TiSiC2 (space group P3m1, no. 156), biaxial ε∥ = +1%, (0001) plane by PET-OMat-S (machine-learned potential) → energy relative to the unstrained cell 2.137 meV/atom, mean in-plane stress, positive in tension 2.821 GPa
Al2SeS, sheet by HSE06 → electron affinity 3.77 eV
Au3In (space group P-3m1) by rSCAN (remark: doubtful) → density of states within about 0.2 eV of the Fermi level 0.281 states/eV per atom
AgCdN (space group P-6m2, no. 187) by LDA (remark: without LO-TO splitting) → highest zone-center phonon frequency 621 cm-1
AlB3N2P2 (space group P3m1), at 0.5 GPa by LDA → calculated band gap 0.00 eV
Ni3Zn3GaSb (space group Amm2, no. 38), 12 GPa by LDA → volume 12.2 Å³/atom
Cd2Zn3SeTe4 (space group R3m) by Stillinger-Weber (force field) (remark: without LO-TO splitting) → highest zone-center phonon frequency 275 cm-1
B2 cesium bromide by HSE06@PBE → calculated band gap 5.76 eV; vs expt.: band gap = 7.3 eV (CsCl type, mostly low-temperature values)
In3GaAsSb3 (space group Pmm2, no. 25), +0.8% strain applied along the [010] axis by PET-OMat-S (machine-learned potential) → volume 33.2 Å³/atom
LiAuB2C2 (space group P-3m1) by r2SCAN (remark: without LO-TO splitting) → highest zone-center phonon frequency 786 cm-1
Mg2TiSiO6 (space group R3, no. 146) by PBE → static dielectric constant 14.8
Y3AlO6 (space group R3, no. 146), -3.6% [11-20] uniaxial strain, lateral dimensions fixed by PBEsol → energy relative to the unstrained cell 15.72 meV/atom, uniaxial stress, positive in tension -11.11 GPa
ordered MoS1.75Se0.25 (space group Pm, no. 6), +2.25% [010] uniaxial strain, lateral dimensions fixed by HSE06@PBE → calculated band gap 1.22 eV
fluorite-type cobalt disilicide by GFN1-xTB (tight binding) → bulk modulus 174 GPa; vs expt.: CoSi2 (Fm-3m): bulk modulus = 158 GPa (298 K, 660 Å film on Si(100), from fitted C11 and C12, Brillouin scattering)
rock-salt YS (space group Fm-3m), at 1.5 GPa by PBEsol → volume 20.0 Å³/atom; vs expt.: YS (Fm-3m) at ambient pressure: volume = 20.65 Å³/atom (diffraction)
berlinite AlPO4 (space group P3121) by MACE-MPA-0+D3(BJ) (machine-learned potential) → formation energy -2.84 eV/atom; vs expt.: formation enthalpy = -1734 kJ/mol (hexagonal, 298.15 K)
Ru3Co (space group Imm2), -1.5% uniaxial strain along [010] by PBEsol → lattice constant a 2.674 Å, lattice constant b 8.191 Å, lattice constant c 4.563 Å, density 12.03 g/cm³, mean distance to the nearest neighbour 2.540 Å, shortest distance from Co to its first shell of neighbours 2.536 Å
HfZrRe2Si2 (space group Amm2, no. 38) by PET-OMAD-S (machine-learned potential) → lowest optical phonon at the zone centre (negative if imaginary) 83.59 cm⁻¹
rhombohedral BaTiO3 (space group R3m), +2.4% biaxial strain in the (0001) plane, other dimensions held by rigid-ion Morse (force field) (remark: doubtful) → lowest optical phonon at the zone centre (negative if imaginary) 172.8 cm⁻¹
PdPt5Ge3 (space group Amm2, no. 38), +1.8% [100]/[001] shear strain by PBEsol → density of states within about 0.2 eV of the Fermi level 0.213 states/eV per atom, energy relative to the unstrained cell 1.160 meV/atom, shear stress 1.395 GPa
ScIn2GaO6 (space group R3, no. 146), biaxial ε∥ = +1.5%, (0001) plane by r2SCAN → mean electron effective mass 0.29 m_e
RuPtRh2Al8 (space group C2/m, no. 12) by PET-OMat-S (machine-learned potential) (remark: without LO-TO splitting) → highest zone-center phonon frequency 390 cm-1
ordered In0.875Ga0.125 (space group Cmmm, no. 65) by WC → density of states within about 0.2 eV of the Fermi level 0.458 states/eV per atom
tin nitride (space group I-43d, no. 220) by r2SCAN (remark: doubtful) → hole mass (harmonic mean over directions) 1.068 m_e
Sn5ZnO6 (space group P4mm, no. 99) by r2SCAN+D3(BJ) → lattice constant a 3.819 Å, lattice constant c 14.11 Å, density 6.089 g/cm³, mean distance to the nearest neighbour 2.161 Å
LaMnAu2 (space group P4/mmm, no. 123) by PET-OMat-S (machine-learned potential) (remark: without LO-TO splitting) → highest zone-center phonon frequency 146 cm-1
rubidium hexafluorosilicate (space group Fm-3m, no. 225), -1% strain applied along the [111] axis by PBEsol → calculated smallest direct gap 7.315 eV
Sn2ZrTiO6 (space group R3m, no. 160) by MACE-MPA-0 (machine-learned potential) → elastic Debye temperature 265.6 K
hexagonal close-packed aluminum, biaxial ε∥ = -0.5%, (0001) plane by PET-OMat-S (machine-learned potential) → energy relative to the unstrained cell 0.375 meV/atom, mean in-plane stress, positive in tension -0.716 GPa
Mg5In (space group P-62m), +0.8% biaxial strain in the (0001) plane by PBE (remark: doubtful) → density of states within about 0.2 eV of the Fermi level 0.432 states/eV per atom, energy relative to the unstrained cell 0.375 meV/atom
La5Si3 (space group I4/mcm) by PBEsol → lattice constant a 7.928 Å, lattice constant c 13.57 Å, density 6.062 g/cm³, mean distance to the nearest neighbour 2.974 Å, shortest distance from La to its first shell of neighbours 3.081 Å, longest distance from La to its first shell of neighbours 3.542 Å; vs expt.: a = 7.95, c = 14.04 Å (Cr5B3 type), density = 5.828 g/cm³ (X-ray)
Sc2GaAlO6 (space group P-6m2, no. 187), biaxial ε∥ = -1.2%, (0001) plane by GW (G0W0@PBE) → calculated band gap 5.23 eV